First-principles data

[M11-L] ordered Ga0.5Al0.5P0.625As0.375 in #25, 8 GPa: calculated band gap = 2.0 eV
[r²SCAN] V4Re in #87, in the Ta4Re lattice: density of states within about 0.2 eV of the Fermi level = 1.456 states/eV per atom
[PBEsol] Mn3AgAl4 in Pmmm: volume = 13 Å³/atom
[r²SCAN] Ga6AlBN4As4 in P1, -1.5% biaxial strain in the (001) plane: lattice constant a = 6.614 Å, lattice constant b = 6.674 Å, lattice constant c = 7.082 Å, density = 5.526 g/cm³, mean distance to the nearest neighbour = 1.963 Å, shortest distance from Al to its first shell of neighbours = 1.851 Å
[r²SCAN] HfNb3O8 in #166, (0001) plane strained biaxially by +2%: volume = 10 Å³/atom
[LDA] Al3BN2P2 in #156: density of states within about 0.2 eV of the Fermi level = 0.051 states/eV per atom
[PBEsol] FeCo3Cd4 in #123: volume = 15 Å³/atom
[HSE06] Ru3Co2 in I4/mmm, +2.4% uniaxial strain along [001] (remark: doubtful: the cells may be in different spin or electronic states, so their differences needn't come from the stated change): density of states within about 0.2 eV of the Fermi level = 0.517 states/eV per atom, spin polarisation near the Fermi level = 7.04 %, largest spin moment on one atom = 2.128 μB
[WC] Co2AlSi in #225, alternating spin-up and spin-down (110) planes: net moment = 0.0 μB/atom
[SG4] Ag3InAl2Se6 in I212121 (remark: doubtful: it includes the strain energy of another functional's geometry): energy relative to the I-4 order = 0.688 meV/atom
[PBEsol] Hf3GeO in #63: volume = 16 Å³/atom
[MS-B86bl] Hf2Sn3S10 in #164: mean electron mass = 0.56 m_e
[rigid-ion Morse (force field)] Ni2SiO4 in Fd-3m, +1% biaxial strain in the (001) plane: volume = 10 Å³/atom; vs measured: unstrained Ni2SiO4 (Fd-3m): volume 9.30 Å³/atom (293 K, diffraction)
[HSE12s] half-Heusler ErNiSb: largest spin moment on one atom = 3.037 μB
[BEEF-vdW] Sc4AgNi2Li in #166: volume = 18 Å³/atom
[HSE06] TiTaO4 in #12: largest spin moment on one atom = 0.800 μB
[LDA] CrIr3 in #221: net moment = 0.3 μB/atom
[r²SCAN] AgAlS2 in Pna21, -1.5% uniaxial strain along [001]: mean electron mass = 0.24 m_e
[r²SCAN] TiIrCo4 in F-43m, -1.2% uniaxial strain along [001] (remark: doubtful): density of states within about 0.2 eV of the Fermi level = 0.738 states/eV per atom, spin polarisation near the Fermi level = -29.88 %, largest spin moment on one atom = 1.909 μB
[SevenNet-0 (machine-learned potential)] Ru9Pt in #187: energy of formation = 0.0 eV/atom
[HLE16] MgSb4Te7 in #164: calculated smallest direct gap = 0.634 eV
[LDA] TiMoGe in #62: density of states within about 0.4 eV of the Fermi level = 0.572 states/eV per atom
[MACE-MPA-0 (machine-learned potential)] Ta7Pd6 in #166, in the Ta7Ni6 lattice: bulk modulus = 355 GPa
[LDA] SnS2O8 in #12: volume = 12 Å³/atom